1. PdSn3 in #64, (001)-plane biaxial strain: -1%: LDA electronic DOS in a window of about ±0.4 eV centered on the Fermi energy 0.373 states/eV per atom
2. Ga3SnSr2Zn4 in #115: PBEsol electronic DOS in a window of about ±0.2 eV centered on the Fermi energy 0.348 states/eV per atom
3. Ag2NiSn in P3m1: PBEsol average volume per atom 16.9 A^3/atom
4. K2SrTa2O7 in I4/mmm: PBEsol average volume per atom 14.3 A^3/atom; vs expt.: volume = 14.42 Å³/atom (diffraction)
5. Hf2O7V2 in #12: PET-OMat-S (machine-learned potential) average volume per atom 14.0 A^3/atom
6. ScAuAg in P4/mmm: HSE12s calculated band gap 0.00 eV
7. AgCdCuS4Si in #82: r2SCAN cell length a 5.556 Å, c-axis lattice parameter 10.66 Å, volumetric mass density 4.444 g cm⁻³, average nearest-neighbour interatomic distance 2.264 Å
8. Pb3Nb2TiO9 in P-3m1: MACE-MPA-0 (machine-learned potential) GH 54.24 GPa, Young's modulus (Voigt–Reuss–Hill average) 146.6 GPa, elastic constant C11 236.4 GPa, elastic constant C12 126.4 GPa, elastic constant C13 132.1 GPa, elastic constant C33 222.4 GPa
9. Co2Ti5 in #15, +2% [010] uniaxial strain, lateral dimensions fixed: r2SCAN (remark: doubtful: the average over energy may be far from the value at the Fermi level itself, and can even change the other way) electronic DOS in a window of about ±0.4 eV centered on the Fermi energy 0.893 states/eV per atom
10. FeO6Sr2Ta in #123, (001)-plane biaxial strain: +2%: LAK electronic DOS in a window of about ±0.2 eV centered on the Fermi energy 0.068 states/eV per atom, spin polarization around the Fermi energy -58.62 %, highest spin moment of any atom 4.185 Bohr magnetons
11. CoRh7 in #139: WC net magnetic moment μ 0.00 μB/atom
12. Al5NbRhRu5 in #119: HSEsol+SOC calculated band gap 0.00 eV
13. Se10Ti4Zr in #164, at p = 2 GPa: optB86b-vdW electronic DOS in a window of about ±0.4 eV centered on the Fermi energy 0.377 states/eV per atom
14. Al4Au3Ga2La3 in #8, [001]–[010] shear strain: +3.6%: PET-OMat-S (machine-learned potential) strain-induced change in total energy 2.429 meV/atom, shear stress 0.976 GPa
15. C6FI2N3O6 in #5, keeping the C6HI2N3O6 lattice: LDA calculated band gap 1.56 eV
16. Cd2CuGaTe4 in #121: PBEsol bulk modulus K 49 GPa
17. MnV7 in #139: HSE06 electronic DOS in a window of about ±0.2 eV centered on the Fermi energy 0.949 states/eV per atom
18. GeIn2O6Zn in #146: r2SCAN formation energy -1.80 eV/atom
19. HgMnZn3Zr in #160, uniaxial [0001] strain of +0.8%: PBEsol mean transverse strain ε_trans -0.195 %
20. Mg2Te5Zn3 in #44: SevenNet-0+D3(BJ) (machine-learned potential) formation energy -0.56 eV/atom
21. C7H7NO2Se4 in #14, keeping the C7H7NO2S4 lattice: rVV10 me* 2.28 m₀
22. vanadium sesquisulfide in #167: r2SCAN volumetric mass density 4.226 g cm⁻³, average nearest-neighbour interatomic distance 2.332 Å, cell length a 5.687 Å, c-axis lattice parameter 16.67 Å, average nearest-neighbor distance at the 4-coordinate S site 2.357 Å; vs expt.: V2S3 (phase not stated): density = 4.7 g/cm³ (specific gravity)
23. Fe4NbV in #216: rMS-RPBEl (remark: doubtful) net magnetic moment μ 0.76 μB/atom
24. Ga2Li2S3Te in #5: HSE06 calculated direct band gap 3.531 eV, mh* (harmonic average over directions) 0.612 m₀